Calculated properties

At the r2SCAN level, Yb2O2Se (P-3m1) shows a volume of 16.6 Å³ per atom. In experiments on it, the volume is 16.41 Å³/atom (diffraction).